| formula | symmetry | case | method | remark | result | expt. |
|---|---|---|---|---|---|---|
| monoclinic K₃AsP₂ | #15 | uniaxial strain ε = -0.8% along [100] | DFT-PBEsol | - | longest K–neighbour distance in the first coordination sphere 3.617 Å; average lateral strain 0.551 % | - |
| tetragonal intermetallic Mg₂Pt₉Au | #123 | - | DFT-PBEsol | - | lowest zone-center optical phonon frequency (negative if imaginary) 54.18 cm-1 | - |
| monoclinic AgSeO₃ | #11 | cell parameters taken from AgTeO₃ | DFT-PBEsol | - | compression modulus 33 GPa | - |
| rhombohedral strontium zinc oxide (SrZnO₂) | #166 | -1% isotropic strain within the (101̄0) plane | DFT-r2SCAN | - | volume per atom 18.7 A^3/atom | unstrained SrZnO2 (Pnma): volume 13.90 Å³/atom (diffraction) |
| C6H22Br4N2Sn | P-1 | at 1 GPa | vdW-DF-cx | - | electron effective mass m* 1.15 m_0 | - |
| rhombohedral lead zirconate (PbZrO₃) | #167 | - | DFT-r2SCAN | - | m_h* (harmonic average over directions) 0.739 m_0; median optical transition energy E_med 6.593 eV | - |
| Mg2Ge3ZnS6 | P2/m | - | CHGNet 0.3.0 (machine-learned potential) | - | volume per atom 18.9 A^3/atom | - |
| triclinic C₁₆H₈F₆O₆S₂ | #2 | at 1 gigapascals | HSE06+D3 | - | unit-cell edge length a 5.739 Å; lattice constant b 8.363 Å; lattice constant c 9.446 Å; mass density 1.961 g/cm³; mean nearest-neighbour (NN) spacing 1.248 Å; shortest H–neighbor distance in the first coordination shell 1.079 Å | C16H8F6O6S2 (P-1): a = 5.801, b = 8.592, c = 9.705 Å (single crystal, 100 K, single-crystal X-ray diffraction, on the paper's own axes) |
| Y3InN2 | P63/mmc | at 4 GPa | TM | - | mean density of states in a window of roughly ±0.4 eV centred on E_F 0.372 states/eV per atom | - |
| hexagonal iron aluminum germanide FeAl₆Ge₂ | #189 | - | DFT-r2SCAN | without LO-TO splitting | highest Γ-point phonon frequency 336 cm-1 | - |
| NbSe2 | Pa-3 | - | vdW-DF3-opt2 | - | mean density of states in a window of roughly ±0.4 eV centred on E_F 1.151 states/eV per atom; VRH shear modulus G 28.27 GPa; VRH-averaged elastic modulus E 77.73 GPa; total energy relative to the octahedrally coordinated 1T polytype 412.0 meV per atom; Poisson's ratio from the Hill-averaged bulk and shear moduli 0.375; speed of sound (longitudinal, polycrystalline) 4.687 km s⁻¹ | - |
| tetragonal La₂TiZnAs₂O₂ | #115 | - | SevenNet-l3i5 (machine-learned potential) | - | compression modulus 66 GPa | - |
| monoclinic C₂₂H₁₄N₂O₂S | #15 | biaxially strained by +1.6% in the (100) plane, cell otherwise fixed | HSE06+D3(BJ) | - | calculated E_g (direct) 2.480 eV | - |
| triclinic intermetallic Ba₈Cu₃Au₃Zn₂ | #1 | - | PET-OMat-S (machine-learned potential) | - | compression modulus 22 GPa | - |
| rhombohedral intermetallic RhCo₂CuAl₄ | #166 | - | DFT-PBEsol | - | volume per atom 12.2 A^3/atom | - |
| orthorhombic tantalum cobalt boride TaCo₂B₄ | #71 | - | DFT-PBEsol | - | enthalpy of formation -0.59 eV/atom | - |
| monoclinic lead metasilicate (PbSiO₃) | #13 | - | DFT (LDA) | doubtful: it includes the strain energy of another functional's geometry | enthalpy of formation -2.51 eV/atom | formation enthalpy -273.83 kcal/mol (alamosite) |
| trigonal potassium molybdenum osmium oxide KMoOsO₆ | #149 | - | DFT-HSE06 | - | net magnetic moment μ 0.33 Bohr magnetons per atom | - |
| monoclinic YScSe₂O₆F₂ | #6 | biaxially strained by +1.6% in the (010) plane, cell otherwise fixed | MACE-MPA-0 (machine-learned potential) | - | E_strain 3.990 meV per atom; mean in-plane stress (negative in compression) 2.357 GPa | - |
| monoclinic chromium titanium tantalum nitride Cr₂TiTaN₄ | #8 | - | PET-OMat-S (machine-learned potential) | - | compression modulus 234 GPa | - |
| hexagonal La₃CuSiS₇ | #173 | - | DFT-r2SCAN | - | enthalpy of formation -1.93 eV/atom | - |
| ordered As₂S₁.₅Te₁.₅ | - | 2D sheet, in-plane strain: +1.5%, biaxial | MACE-MPA-0 (machine-learned potential) | - | E_strain 1.525 meV per atom; mean in-plane 2D stress (positive = tensile) 0.560 N/m | - |
| tetragonal intermetallic NbIr₂Al₅ | #139 | - | DFT-PBEsol | - | lowest zone-center optical phonon frequency (negative if imaginary) 109.7 cm-1 | - |
| monoclinic manganese iron oxide Mn₇Fe₂O₆ | #12 | - | r2SCAN+rVV10 | - | mean density of states in a window of roughly ±0.4 eV centred on E_F 0.332 states/eV per atom; degree of spin polarisation around E_F -18.79 %; maximum spin magnetic moment on a single atom 3.785 Bohr magnetons | - |
| Y2Co6Al3B | P-6m2 | -3% uniaxial strain along [0001] | DFT-r2SCAN | doubtful | degree of spin polarisation around E_F -43.58 %; E_strain 7.333 meV per atom; applied uniaxial stress (σ > 0 for tension) -5.425 GPa | - |
| P3Se4 | R-3m | - | SOGGA | doubtful: it includes the strain energy of another functional's geometry | enthalpy of formation 0.09 eV/atom | - |
| PtNi2Te3Se3 | R3 | on the lattice of PtPd2Te3Se3 | PBEsol+DMFT | - | largest local d moment surviving at long times in the paramagnet 0.095 Bohr magnetons; maximum instantaneous local moment of a d shell 1.047 Bohr magnetons; quasiparticle mass renormalisation 1.147 | - |
| orthorhombic intermetallic Ta₂Nb₃Au | #65 | - | MACE-MPA-0 (machine-learned potential) | - | volume per atom 18.1 A^3/atom | - |
| hexagonal intermetallic Ti₂PtPdGa₂ | #187 | - | DFT-HSE06 | - | mean density of states in a window of roughly ±0.2 eV centred on E_F 0.429 states/eV per atom | - |
| Li3GaTe4 | I-42m | - | DFT-HSE06 | - | volume per atom 28.9 A^3/atom | - |
| cubic intermetallic ZrPdCuIn | #216 | - | MGGAC | - | mean density of states in a window of roughly ±0.2 eV centred on E_F 0.364 states/eV per atom; ⟨v_F⟩ 4.923 10⁵ m/s | - |
| monoclinic C₂₂H₁₄N₂ | #14 | at 3 gigapascals | DFT (LDA) | - | volume per atom 7.6 A^3/atom | C22H14N2 (P21/c) at ambient pressure: volume 9.59 Å³/atom (293 K, diffraction) |